Rh3CoGa2 [P-3m1] | DFT-PBEsol | stiffness matrix element C13 152.8 GPa | stiffness matrix element C33 355.7 GPa | stiffness matrix element C44 78.25 GPa | maximum local spin moment 1.871 μB | ν (Hill average) 0.341 | longitudinal wave velocity of the polycrystalline aggregate 5.534 km/s
tetragonal Li$_{2}$ZnGeSe$_{4}$ [No. 121] | DFT (r2SCAN) | average volume per atom 23.0 Å^3/atom [observed: Li2ZnGeSe4 (Pc): volume = 23.15 Å³/atom (296 K, diffraction)]
orthorhombic GeS$_{2}$ [No. 33] | DFT (r2SCAN) | calculated density 3.158 g/cm³ | average nearest-neighbor distance 2.220 Å | lattice constant a 6.062 Å | cell length b 7.955 Å | unit-cell parameter c 5.965 Å | mean interatomic distance between germanium and its 4 nearest neighbouring atoms 2.229 Å [observed: GeS2 (orthorhombic, Fdd2): density = 3.01 g/cm³]
monoclinic MoAl [No. 8] | MACE-MPA-0 (machine-learned potential) | formation energy from the elements -0.16 eV atom⁻¹